According to Stillinger-Weber (force field), rhombohedral HgZnSeTe (#160) has a volume per atom of 28.2 Å³/atom.

According to WC, the (100) surface of white tin (tin) (17.3 Å film) (remark: doubtful: it includes the strain energy of another functional's geometry) has a surface energy of 0.50 J/m2. When Sn (I41/amd) is measured, the mean surface energy is 0.685 J/m² (in Sn vapour, wire stretching).

According to DFT (PBEsol), tetragonal Mn-Fe-Co compound Mn3Fe3Co2 (#115) (remark: doubtful) has a unit-cell edge length a of 3.955 Å and a lattice constant c of 5.612 Å.

According to BLYP, a rocksalt hafnium nitride(001) slab (9.0 Å film) (remark: doubtful: it includes the strain energy of another functional's geometry) has a surface energy of 1.18 J/m2.

At the r2SCAN meta-GGA level, monoclinic ZrTiGeSi3 (#5) shows a DOS within ~0.2 eV of EF of 0.333 states/eV per atom.

According to PBE+SOC, a rocksalt hafnium carbide(001) slab (14.0 Å film) has a DOS within ~0.2 eV of EF of 0.146 states/eV per atom.

According to optB88-vdW, an orthorhombic Nb2AsP(100) slab (#25) (11.8 Å film) (remark: doubtful: it includes the strain energy of another functional's geometry) has a surface energy of 2.41 J/m2.

According to PET-MAD-S 1.6 (machine-learned potential), CuAu-ordered InGaSb2 has a Γ-point frequency of the computational cell's topmost phonon branch of 203.6 cm^-1 and an enthalpy of mixing ΔH_mix from the F-43m end members InSb and GaSb of 20.28 meV atom⁻¹.

According to DFT (PBEsol), NbSiC2 (R3m) (remark: without LO-TO splitting) has a maximum zone-center phonon frequency (no LO-TO splitting) of 702 cm^-1.

According to r2SCAN meta-GGA, trigonal TiSi2TaC4 (#156) (remark: doubtful: the average over energy may be far from the value at the Fermi level itself, and can even change the other way) has a DOS within ~0.4 eV of EF of 0.206 states/eV per atom.

According to r2SCAN meta-GGA, the (010) surface of Ga3AsSb2 (Imm2) (12.7 Å film) has an electron affinity of 4.20 eV.

At the PET-MAD-S 1.6 (machine-learned potential) level, monoclinic Ge2BiSbTeSe4 (#8) shows a volume per atom of 29.4 Å³/atom.

At the HSEsol level, a freestanding sheet of monoclinic HfZrSe4 (hafnium zirconium selenide) (#12) (1 layer) shows an electron affinity of 5.04 eV.

At the PBE+D3(BJ) level, a rhombohedral sodium bismuth sulfide(11-20) slab (#166) (8.1 Å film) shows a VBM depth below vacuum of 4.55 eV.

At the DFT (PBEsol) level, the (010) surface of orthorhombic CoCuGaAs (cobalt copper gallium arsenide) (#31) (17.3 Å film) shows a DOS within ~0.2 eV of EF of 0.541 states/eV per atom.

According to revPBE, trigonal Au-Ag compound AuAg2 (#164) has a DOS within ~0.2 eV of EF of 0.276 states/eV per atom and a mean carrier speed at the Fermi energy of 12.85 10⁵ m/s.

At the vdW-DF-cx level, a rocksalt lutetium bismuthide(001) slab (9.2 Å film) shows a DOS within ~0.2 eV of EF of 0.156 states/eV per atom.

According to PW91, the (100) surface of AlB2N3 (I-4m2) (5.4 Å film) has a VBM depth below vacuum of 5.63 eV.

According to HSE06 hybrid DFT, an orthorhombic Cd3SSe2(001) slab (#71) (11.8 Å film) has a theoretical E_gap of 0.55 eV.

According to DFT (PBEsol), tetragonal Pd-Pt-Zn-Al compound Pd5Pt7Zn2Al2 (#121) has a mass per unit volume of 15.01 g/cm³, a mean nearest-neighbour (NN) spacing of 2.718 Å, a unit-cell edge length a of 5.475 Å, a lattice constant c of 15.37 Å, a mean bond length at the Pt site for 12-fold coordination of 2.730 Å and a mean bond length at the Pd site for 12-fold coordination of 2.732 Å.

According to r2SCAN meta-GGA, a neutral O vacancy (next to 2 Zr) in HfZr3O8 (I-42m) (24-atom cell, from the pure elements) (remark: doubtful: it includes the strain energy of another functional's geometry) has an E_f of 6.40 eV.

At the r2SCAN meta-GGA level, the (010) surface of Fe3CoPdNi (Cm) (7.2 Å film) shows a WF of 4.59 eV.

According to DFT (PBE), neutral C in an interstitial position in monoclinic Hf3ZrN4 (hafnium zirconium nitride) (#8) (40-atom cell, from the pure elements) has an E_f of 4.20 eV.

At the r2SCAN+D3(BJ) level, a freestanding sheet of rhombohedral thallium(I) oxide (#166) (3 layers) shows a cleavage energy Ecl of 0.35 J/m2.

At the SevenNet-0 (machine-learned potential) level, the (0001) surface of Cu3Sn (P63/mmc) (8.6 Å film) shows a surface energy of 0.92 J/m2.

At the PET-OMAD-S (machine-learned potential) level, BaPtSi3 (I4mm) shows a volume per atom of 19.2 Å³/atom.

According to PBE+D4, the (100) surface of InAg3 (I4/mmm) (4.2 Å film) (remark: doubtful: it includes the strain energy of another functional's geometry) has a surface energy of 1.11 J/m2.

At the PBE+D3(BJ) level, monoclinic ZrMoSe4 (zirconium molybdenum selenide) (#8) shows a unit-cell edge length a of 12.57 Å, a b-axis lattice constant of 3.441 Å, a lattice constant c of 6.040 Å, a mass per unit volume of 6.499 g/cm³, a mean nearest-neighbour (NN) spacing of 2.575 Å and a lattice angle β of the conventional cell of 100.3 °.

At the r2SCAN meta-GGA level, rhombohedral Pt4Bi5P3 (platinum bismuth phosphide) (#146) shows a volume per atom of 21.8 Å³/atom.

At the DFT (PBEsol) level, a neutral O interstitial in BaPbTi2O6 (Pmm2) (30-atom cell, from the pure elements) shows an E_f of 1.45 eV.

At the DFT (PBE) level, a cubic zinc telluride(110) slab (#216) (6.6 Å film) shows a VBM depth below vacuum of 5.25 eV. As measured, it has an ionisation energy of 5.75 eV ((110) face).

At the DFT (PBEsol) level, rhombohedral InAlPSb (#160) shows a DOS within ~0.4 eV of EF of 0.103 states/eV per atom.